Calculated properties

formula, symmetry, case, expt., functional, remark, result
tetragonal RhMn, #123, -, volume = 13.75 Å³/atom (diffraction), PET-OMat-S (machine-learned potential), not the ground state, mean atomic volume 12.5 Å3/atom
In3AlO6, R3, -0.75% uniaxial strain along [1-100], -, GGA-PBEsol, -, unit cell dimension a 5.311 angstrom; c-axis lattice parameter 14.10 angstrom; ρ 6.727 g/cm^3; ⟨d_NN⟩ 1.993 angstrom; minimum distance from Al to its nearest neighbors 1.912 angstrom; maximum first-shell bond length around aluminum 1.984 angstrom